Calculations on HfSi5C6 [#156] with GLLB-SC yield a computed VBM–CBM gap of 1.89 eV.

Calculations on Na5InSe2S2 [#4] (uniaxial strain ∥ [001]: +1%) with PBE yield a computed VBM–CBM gap of 1.78 eV.

Calculations on rock-salt barium sulfide [#225] with GW (G0W0 from PBE) yield a computed VBM–CBM gap of 3.43 eV. In the lab, it shows a band gap of 3.78 eV (rock salt, indirect).

With PBEsol, we obtain for Ga3Sc2Sb5 [#44] a computed VBM–CBM gap of 0.40 eV.

Calculations on W3HfSi5 [Cm] with LDA yield a computed VBM–CBM gap of 0.00 eV.

Calculations on Cs2CuAlBr6 [Fm-3m] with r2SCAN yield a computed VBM–CBM gap of 0.45 eV.

Calculations on ordered GaP0.5As0.25Sb0.25 [#25] with PBEsol yield a computed VBM–CBM gap of 0.36 eV.

With PBEsol, we obtain for MnCoPdNi [Pmm2] (+4.5% biaxial strain in the (001) plane) a computed VBM–CBM gap of 0.00 eV.

Calculations on half-Heusler ScPdSb [F-43m] (+2.25% biaxial strain in the (110) plane) with r2SCAN+rVV10 (remark: doubtful: the gap is so narrow that the bands may be crossed or inverted) yield a computed VBM–CBM gap of 0.13 eV. As measured, unstrained ScPdSb (F-43m) has a band gap of 0.23 eV.

Calculations on a 2D sheet of PbSe (lead selenide) (+0.5% in-plane uniaxial strain perpendicular to the shortest lattice vector) with rVV10 yield a computed VBM–CBM gap of 1.17 eV.

With HSE06@PBE, we obtain for SrSb2O6 (strontium metaantimonate) [#162] (using the SrBi2O6 cell parameters) a computed VBM–CBM gap of 3.58 eV. In the lab, unstrained SrSb2O6 (P-31m) shows a band gap of 5.0 eV (powder, optical).

With PBEsol, we obtain for HfTi2CN2 [#156] (using the HfZr2CN2 cell parameters) a computed VBM–CBM gap of 0.00 eV.